InAl3Sb2As2 in R3m | GAM | calculated Eg 0.00 eV
CsHg2AlTe4 in I222 | PET-OMat-S (machine-learned potential) | formation enthalpy -0.49 eV/atom
alpha-N in Pa-3, initial structure: P213 | LAK | calculated Eg 7.96 eV [experiment: N2 (Pa-3): optical gap 8.5 eV (film, 6 K, VUV absorption)]
MoWCo3 in Cc | EAM (force field) | cell volume per atom 12.8 Å^3/atom
InGaPAs in Pmm2, (001) in-plane biaxial strain of +1.6% | HSE06 hybrid DFT | first-shell In bond distance (max.) 2.617 Å | strain perpendicular to the (001) plane -1.505 %
GaBNAs in Cmm2 | rev-vdW-DF2 (remark: doubtful: the gap is so narrow that the bands may be crossed or inverted) | calculated Eg 0.05 eV
Cu2Al2Se2TeS in P1 | MGGAC | harmonic mean of the directional hole effective masses 0.648 mₑ
SrBiFeSnO6 in R3 | DFT (PBEsol) (remark: not the ground state; doubtful: two programs disagree under PBEsol) | electron effective mass m* 2.83 mₑ
NbWSe5 in P21/m, (100) in-plane biaxial strain of +2.4%, no out-of-plane cell relaxation | r²SCAN+rVV10 | ⟨dNN⟩ 2.515 Å | minimum first-shell distance around W 2.512 Å | first-shell W bond distance (max.) 2.833 Å
GeF4 in I-43m | HSE06+D3 | calculated Eg 8.16 eV
In2AlGaS4 in C2, ordering with C2 symmetry, 33% of pairs unlike | DFT (PBEsol) | formation enthalpy -0.67 eV/atom
Ga2Se3 in Pnma | r²SCAN+rVV10 | cell volume per atom 25.8 Å^3/atom [experiment: Ga2Se3 (Cc): volume 24.56 Å³/atom (diffraction)]
FeCoPdNi in P2/m | WC | cell volume per atom 11.9 Å^3/atom
CsNa2VSe4 in I-42m | DFT (PBEsol) | cell volume per atom 30.9 Å^3/atom
B3AlN4 in Amm2 | r2SCAN meta-GGA (remark: without LO-TO splitting) | ω_max(Γ) 1083 cm^-1
ScGeBiTe4, sheet, +1% biaxial strain in its plane | HSEsol | calculated Eg 1.19 eV
Pb2ZnSSe2 in Cmc21 | AM05 | harmonic mean of the directional hole effective masses 0.438 mₑ
Ag5PdAl in P1, pressure: 16 GPa | r2SCAN meta-GGA | first-shell Pd bond distance (max.) 2.875 Å | ΔV/V -9.823 %
Ta5W4Mo in P4/mmm, +3% [110] uniaxial strain, lateral dimensions fixed | DFT (PBEsol) | electronic DOS in a window of about ±0.2 eV centered on the Fermi energy 0.684 states/eV per atom | energy relative to the unstrained structure 16.03 meV atom⁻¹ | applied uniaxial stress (σ > 0 for tension) 10.10 GPa
C2N2Se3 in Pnma | DD-RSH-CAM | calculated direct band gap 4.025 eV
Na3AuTe2 in I4132 | r2SCAN meta-GGA | electron effective mass m* 0.27 mₑ
C9Fe3O9Te2 in P-1, pressure: 1.5 GPa | r²SCAN+rVV10 | cell volume per atom 14.8 Å^3/atom [experiment: C9Fe3O9Te2 (P-1) at ambient pressure: volume 17.23 Å³/atom (diffraction)]
AgNaIn2Te4 in I-42m | TASK | harmonic mean of the directional hole effective masses 0.453 mₑ
PtSi2 in C2/m | RPA@r²SCAN | formation enthalpy -0.28 eV/atom